First-principles data

r2SCAN predicts that monoclinic BeP2 (P2_1/c, #14) (at p = 2.5 GPa) has a harmonic mean of the directional hole effective masses of 0.415 m0.
r2SCAN predicts that tetragonal In3P2Sb (I4/mmm, #139) has a cell volume per atom of 23.4 Å³/atom.
PBEsol predicts that tetragonal Ta2TiNb12 (I4/m, #87) (uniaxial strain ∥ [001]: -0.75%) has an average DOS within approximately ±0.4 eV of the Fermi level of 1.404 states/eV per atom, a strain energy Es of 0.486 meV/atom and a uniaxial stress (tension positive) of -1.202 GPa.
r2SCAN+D3(BJ) predicts that monoclinic C8H18N2Te4 (C2/m, #12) (+1.5% (100) biaxial strain, out-of-plane dimension fixed) has a CBM effective mass of 1.32 m0.
HSE06 gives TiNb3Pd12 (P-3m1) (on the lattice of Zr3TiPd12) a theoretical electronic band gap of 0.00 eV.
r2SCAN gives Ba2NiFe2O6 (Cmce) a total magnetic moment per atom of 0.00 Bohr magnetons per atom.
PBEsol predicts that tetragonal MnCo2InN (P4/mmm, #123) (uniaxial strain ∥ [001]: +1.6%) has a strain energy Es of 1.168 meV/atom and a uniaxial stress (tension positive) of 2.936 GPa.
MACE-MPA-0 (machine-learned potential) gives cubic Mg6WO8 (Fm-3m, #225) a modulus of rigidity (Hill average) of 74.90 GPa, a Hill-averaged Young's modulus of 188.2 GPa, a second-order elastic constant C11 of 203.2 GPa, a second-order elastic constant C12 of 91.68 GPa, a second-order elastic constant C44 of 91.25 GPa and a polycrystalline Poisson's ratio ν (Hill average) of 0.257.
PBEsol0 gives triclinic Zn3PbHg2S6 (P1, #1) (lattice parameters set to Zn3CdHg2S6 values) a theoretical min. direct gap of 2.906 eV.
r2SCAN predicts that rhombohedral Hf7Rh6 (R-3m, #166) has a formation energy of -0.75 eV per atom.
GW (G0W0@r2SCAN) gives cubic KLaHfTiO6 (F-43m, #216) a theoretical min. direct gap of 4.030 eV.
PBEsol gives monoclinic Ca5Au2 (C2/c, #15) (uniaxial strain ∥ [010]: -1.2%) a theoretical electronic band gap of 0.00 eV.
PBEsol predicts that tetragonal WO3 (P4/ncc, #130) (uniaxial strain ∥ [100]: +2.4%) has a cell volume per atom of 14.0 Å³/atom. Experimentally, unstrained WO3 (P4/ncc) has a volume of 13.74 Å³/atom (diffraction).
MACE-MPA-0 (machine-learned potential) predicts that monoclinic LuTaSe4 (P2/c, #13) has a formation energy of -1.02 eV per atom.
MS1 predicts that tetragonal ZnTiN2 (I-42d, #122) has a formation energy of -0.85 eV per atom.
r2SCAN predicts that orthorhombic Sr3NbN3 (Cmcm, #63) has a formation energy of -1.10 eV per atom.
r2SCAN+rVV10 gives 2H-TaTe2 a formation energy of -0.39 eV per atom.
PBEsol gives orthorhombic AgCNS (uniaxial strain ∥ [001]: -1%) a harmonic mean of the directional hole effective masses of 0.787 m0, a strain energy Es of 0.134 meV/atom and a uniaxial stress (tension positive) of -0.146 GPa.
r2SCAN gives elpasolite Cs2KCoF6 a calculated density of 4.375 g cm⁻³, a nearest-neighbor distance averaged over all atoms of 2.243 Å, a lattice parameter a of 8.986 Å and a mean distance d_avg of the 6 nearest atoms from the Co site of 1.925 Å. Measurements on it find a = 8.97 Å (powder, X-ray diffraction).
HSE06 predicts that cubic Ti6IrBi (Pm-3, #200) has a formation energy of -0.40 eV per atom.
r2SCAN gives monoclinic Fe2As2O7 (P2_1/c, #14) (lattice parameters set to Fe2P2O7 values) a total magnetic moment per atom of 0.73 Bohr magnetons per atom.
r2SCAN+rVV10 predicts that HfSnPt2S8 (P2/m) (-1% biaxial strain in the (001) plane) has a longest Hf–neighbour distance in the first coordination sphere of 2.559 Å and an ε⊥ (normal to the (001) plane) of 1.089 %.
r2SCAN+D3(BJ) gives MgSn5O6 (P4mm) (-2% biaxial strain in the (001) plane) (remark: doubtful: the gap is so narrow that the bands may be inverted) a CBM effective mass of 0.37 m0.
r2SCAN+rVV10 predicts that TaNbN2 (P-3m1) has a cell volume per atom of 10.8 Å³/atom.
r2SCAN gives orthorhombic NiSi2P3 (Imm2, #44) (uniaxial strain ∥ [001]: -1.5%) a lattice parameter a of 3.523 Å, a unit cell dimension b of 11.12 Å, a length of lattice vector c of 5.206 Å, a calculated density of 3.383 g cm⁻³, a nearest-neighbor distance averaged over all atoms of 2.201 Å and a shortest center-to-vertex distance in the Si coordination polyhedron of 2.240 Å. In the lab, NiSi2P3 (Imm2) shows a = 3.505, b = 11.071, c = 5.307 Å (X-ray diffraction, on the paper's own axes).
PBEsol gives orthorhombic InGa3P2Sb2 (Cmm2, #35) a bulk modulus B of 60 GPa.
PBEsol predicts that monoclinic Pt4Zr4CN (C2/m, #12) has a cell volume per atom of 17.4 Å³/atom.
PBEsol+DMFT predicts that tetragonal FeTl2 (I4_1/amd, #141) has a largest long-lived d-shell local moment in the paramagnetic state of 2.246 μB and a largest instantaneous d-shell moment m_inst of 2.519 μB.
r2SCAN predicts that tetragonal MoCr7 (I4/mmm, #139) (at p = 6 GPa) has a cell volume per atom of 11.7 Å³/atom.
PBEsol gives trigonal Sc2CuInO5 (P3m1, #156) (at p = 3 GPa) a cell volume per atom of 11.7 Å³/atom.
PBEsol gives monoclinic CaGa4O7 (C2/c, #15) (uniaxial strain ∥ [100]: +0.8%) a theoretical electronic band gap of 2.68 eV.
MACE-MPA-0 (machine-learned potential) predicts that monoclinic La2AlLuO6 (Pm, #6) has a cell volume per atom of 17.0 Å³/atom.